DFT results

| Formula | Space group | System | Theory | Remark | Result | experimental value |
|---|---|---|---|---|---|---|
| cubic iron selenide (FeSe) | Fm3̄m, cubic | - | rev-vdW-DF2 | not the ground state | DOS within ~0.2 eV of EF 1.930 states/eV per atom; mean Fermi velocity ⟨vF⟩ 2.377 10⁵ m/s; degree of spin polarisation around EF -74.37 %; largest atomic spin magnetic moment 2.772 Bohr magnetons; ħω_p (directional average) 6.283 eV; orientation-averaged ρλ product 5.867 10⁻¹⁶ Ω m² | FeSe (P4/nmm): plasma energy 1.36 eV (roughly, in the basal plane, from two Drude terms together, at 8 and 300 K, by infrared and optical reflectance, on a film) |
| AuCu2 | I4/mmm | - | PBE | - | DOS within ~0.2 eV of EF 0.303 states/eV per atom; mean Fermi velocity ⟨vF⟩ 10.42 10⁵ m/s | - |
| tetragonal Fe₂Mn | I4/mmm, tetragonal | - | PBE | doubtful | DOS within ~0.2 eV of EF 1.080 states/eV per atom; mean Fermi velocity ⟨vF⟩ 3.275 10⁵ m/s; degree of spin polarisation around EF -8.37 %; largest atomic spin magnetic moment 1.561 Bohr magnetons | - |
| tetragonal Ag₂NiSn | P4/nmm, tetragonal | (110) plane strained biaxially by +3%, remaining dimensions unchanged | vdW-DF2 | - | DOS within ~0.2 eV of EF 0.499 states/eV per atom | - |